Simulation summary

- hexagonal CaLa3As3S (P-6m2): DFT-HSE06 calculated minimum direct energy gap 1.354 eV
- tetragonal BST50 (BaSrTi2O6) (P4/mmm): DFT-PBEsol calculated band gap 1.75 eV [lab value: Ba0.5Sr0.5TiO3 (alloy, Pm-3m): optical gap = 3.05 eV (film, spin-coated at 5500 rpm on Si, annealed at 850 C, Tauc plot from reflectance)]
- cassiterite (tin dioxide), ε_[100] = -0.75%, uniaxial: DFT-PBE (remark: without LO-TO splitting) highest Γ-point phonon frequency 687 cm^-1 [lab value: unstrained SnO2 (rutile (cassiterite), P42/mnm): highest zone-centre phonon = 773 cm⁻¹ (Raman)]
- monoclinic InAl5P6 (Cm): PET-OMat-S (machine-learned potential) ΔEf -0.55 eV per atom
- monoclinic CrTaN2 (Cm): AM05 (remark: not the ground state) density of states N(E) averaged over approximately EF ± 0.2 eV 0.650 states/eV per atom, Fermi-surface average of vF 3.120 10⁵ m/s, spin polarization around the Fermi energy 39.03 %, max. atomic spin moment ms 1.788 μ_B
- trigonal Ga2AlPAs2 (P3m1): PBE+D3 calculated band gap 0.81 eV
- tetragonal TaSbSe5 (I4mm): DFT-PBEsol volume per atom 44.7 Å³/atom
- Ti3Nb2N5 (R-3m), at 6 GPa: DFT (LDA) density of states N(E) averaged over approximately EF ± 0.2 eV 0.401 states/eV per atom
- α-tin (Fd-3m): DFT-r2SCAN D_calc 5.570 g/cm3, average distance from each atom to its closest neighbor 2.843 Å, unit-cell parameter a 6.566 Å, average distance from the Sn site to its 4 nearest neighbors 2.843 Å [lab value: density = 5.75 g/cm³ (grey tin, 293 K), a = 6.49 Å (α (grey, cubic))]
- monoclinic LaScHf2O7 (C2), ε_[010] = -0.8%, uniaxial: DFT-PBEsol calculated band gap 4.09 eV
- wurtzite aluminum antimonide (P63mc): SevenNet-l3i5 (machine-learned potential) volume per atom 30.3 Å³/atom [lab value: AlSb (F-43m): volume = 28.86 Å³/atom (diffraction)]
- orthorhombic ZrWO5 (Pmc21): rev-vdW-DF2 ΔEf -2.59 eV per atom
- Sn2S3Se, sheet: AM05 (remark: doubtful) electron affinity 5.12 eV
- monoclinic SiGe (Pm): DFT-PBE (remark: doubtful: the gap is so narrow that the bands may be inverted) hole conductivity effective mass (directional harmonic mean) 0.139 mₑ
- tetragonal SiGeO4 (I-4m2): DFT-PBEsol ΔEf -2.17 eV per atom
- orthorhombic Pt4GeSi3 (Pmc21), ε_[010] = +1%, uniaxial: PET-OMAD-S (machine-learned potential) volume per atom 15.2 Å³/atom